DFT results

At the r2SCAN+D3(BJ) level, As_Sb (site 6 of 8) in In2Ga3Al3Sb8 (space group No. 1) (1 out of 16) shows a theoretical widest gap near the Fermi level of 0.346 eV and a theoretical gap between filled and empty levels of 0.346 eV. At the hybrid DFT (HSE06) level, a vanadium-for-chromium substitution in Rb2NaCrCl6 (space group No. 225) (1 out of 4) (remark: doubtful) shows a theoretical widest gap near the Fermi level of 2.980 eV. In the lab, MgSiP2 (I-42d) shows a band gap of 2.34 eV (chalcopyrite, UV-vis-NIR transmittance). According to BEEF-vdW, chalcopyrite MgSiP2 (space group I-42d) has a theoretical widest gap near the Fermi level of 1.544 eV and a theoretical gap between filled and empty levels of 1.544 eV. As measured, CdS (P63mc) has a band gap of 2.45 eV (298 K). According to evGW0@r2SCAN, wurtzite CdS (space group No. 186) has a theoretical widest gap near the Fermi level of 2.115 eV and a theoretical gap between filled and empty levels of 2.115 eV. In experiments on CdGeAs2 (I-42d), the band gap is 0.53 eV. According to hybrid DFT (HSE06), chalcopyrite CdGeAs2 (space group I-42d) has a theoretical widest gap near the Fermi level of 0.452 eV and a theoretical gap between filled and empty levels of 0.452 eV. According to RS-DDH, Na2CaP2O7 (space group No. 2) has a theoretical widest gap near the Fermi level of 9.122 eV and a theoretical gap between filled and empty levels of 9.122 eV. At the TM level, Ba_Cs in Cs2AgF5 (space group No. 123) (25% Ba-doped) (remark: doubtful: the moment doesn't fit the electron count, so bands are partly filled on this k-mesh) shows a theoretical widest gap near the Fermi level of 3.050 eV and a theoretical gap between filled and empty levels of 0.000 eV. According to hybrid DFT (HSE06), K2NaAlP2 (space group No. 72) has a theoretical widest gap near the Fermi level of 2.373 eV and a theoretical gap between filled and empty levels of 2.373 eV. At the hybrid DFT (HSE06) level, Si substituting for P in GaAl4P4As (space group I-4) (1 in 16) shows a theoretical widest gap near the Fermi level of 1.934 eV and a theoretical gap between filled and empty levels of 0.000 eV. At the r2SCAN+rVV10 level, a neutral S vacancy (site 2 of 3) in BeZn5S3Se3 (space group Cm) (36-atom cell) shows a theoretical widest gap near the Fermi level of 2.167 eV and a theoretical gap between filled and empty levels of 2.167 eV. According to hybrid DFT (HSE06), Te substituting for P in Al2PBi (space group I-42d) (1 in 8) has a theoretical widest gap near the Fermi level of 1.237 eV and a theoretical gap between filled and empty levels of 0.000 eV. According to hybrid DFT (HSE06), a neutral Pb vacancy (next to 3 S and 3 Se) in Pb7SnS6Se2 (space group P-1) (32-atom cell) has a theoretical widest gap near the Fermi level of 0.992 eV and a theoretical gap between filled and empty levels of 0.992 eV. At the DD-r2SCANH level, ThCdNAs (space group No. 166) shows a theoretical widest gap near the Fermi level of 1.230 eV and a theoretical gap between filled and empty levels of 1.230 eV. According to DFT (PBEsol), a neutral Sn vacancy in Ba3MnSn2O9 (space group P-3m1) (30-atom cell) (remark: doubtful: the moment doesn't fit the electron count, so bands are partly filled on this k-mesh) has a theoretical widest gap near the Fermi level of 0.318 eV and a theoretical gap between filled and empty levels of 0.000 eV. At the hybrid DFT (HSE06) level, Ga7P3As4 (space group No. 146) shows a theoretical widest gap near the Fermi level of 1.975 eV and a theoretical gap between filled and empty levels of 1.975 eV. According to DFT (PBEsol), Sb substituting for B in Mg3BN3 (space group P4/mmm) (1 in 8) has a theoretical widest gap near the Fermi level of 0.577 eV and a theoretical gap between filled and empty levels of 0.000 eV. According to hybrid DFT (HSE06), Cd substituting for Li in LiSrBi (space group P4/nmm) (1 in 8) has a theoretical widest gap near the Fermi level of 0.467 eV and a theoretical gap between filled and empty levels of 0.000 eV. According to HSE12s, Bi_As in chalcopyrite MgGeAs2 (1 out of 16) has a theoretical widest gap near the Fermi level of 1.374 eV and a theoretical gap between filled and empty levels of 1.374 eV. According to hybrid DFT (HSE06), neutral Cu_i in Pb4SSe3 (space group No. 25) (32 atoms/cell) has a theoretical widest gap near the Fermi level of 0.484 eV and a theoretical gap between filled and empty levels of 0.000 eV. Experimentally, undoped SnB2O3F2 (P31m) has a band gap of 5.1 eV (powder, UV-vis reflectance). According to hybrid DFT (HSE06), Li_Sn in SnB2O3F2 (space group No. 157) (1 out of 8) (remark: doubtful: the run may have ended in a false, metastable or unconverged electronic or spin state) has a theoretical widest gap near the Fermi level of 5.715 eV. Experiment gives MgGeN2 (Pna21) a band gap of 4.28 eV (film, optical transmittance). At the DFT (LDA) level, orthorhombic MgGeN2 (space group Pna21) shows a theoretical widest gap near the Fermi level of 2.885 eV and a theoretical gap between filled and empty levels of 2.885 eV. According to DD-r2SCANH, Sb_Te in Ba2Ag2SeTeF2 (space group No. 99) (1 out of 4) has a theoretical widest gap near the Fermi level of 1.645 eV, a theoretical gap between filled and empty levels of 0.000 eV and a largest spin moment on one atom of 0.292 μB. At the hybrid DFT (HSE06) level, Cd8S4SeTe3 (space group No. 1) shows a theoretical widest gap near the Fermi level of 1.057 eV and a theoretical gap between filled and empty levels of 1.057 eV. At the hybrid DFT (HSE06) level, S_N in CsCdN3O6 (space group No. 146) (16.7% S-doped) shows a theoretical widest gap near the Fermi level of 2.217 eV, a theoretical gap between filled and empty levels of 2.217 eV, a net spin moment of the cell of 1 μB and a largest spin moment on one atom of 0.176 μB. According to hybrid DFT (HSE06), Cd3S2Se (space group Pmn21) has a theoretical widest gap near the Fermi level of 1.692 eV and a theoretical gap between filled and empty levels of 1.692 eV. At the r2SCANh level, neutral V_Hf (site 1 of 2) in Hf2ZrTiS8 (space group No. 156) (36 atoms/cell) shows a theoretical widest gap near the Fermi level of 1.229 eV and a theoretical gap between filled and empty levels of 1.229 eV. At the evGW@r2SCAN level, neutral V_N in Ca3GeN3 (space group No. 148) (28 atoms/cell) shows a theoretical widest gap near the Fermi level of 1.212 eV and a theoretical gap between filled and empty levels of 1.212 eV. According to optB88-vdW, neutral Sc_i in Ba3Sc2WO9 (space group No. 164) (30 atoms/cell) has a theoretical widest gap near the Fermi level of 2.130 eV and a theoretical gap between filled and empty levels of 0.000 eV. According to hybrid DFT (HSE06), a neutral P interstitial in AsP3 (space group R3) (36-atom cell) has a theoretical widest gap near the Fermi level of 0.405 eV and a theoretical gap between filled and empty levels of 0.000 eV. According to hybrid DFT (HSE06), Mg3CdZn4S8 (space group No. 156) has a theoretical widest gap near the Fermi level of 2.891 eV and a theoretical gap between filled and empty levels of 2.891 eV. At the SCAN level, Sc substituting for Hf in Ba3Hf2O7 (space group I4/mmm) (1 in 4) shows a theoretical widest gap near the Fermi level of 4.096 eV and a theoretical gap between filled and empty levels of 0.000 eV. According to MGGAC, CoTcCl6 (space group No. 162) has a theoretical widest gap near the Fermi level of 1.403 eV and a theoretical gap between filled and empty levels of 1.403 eV.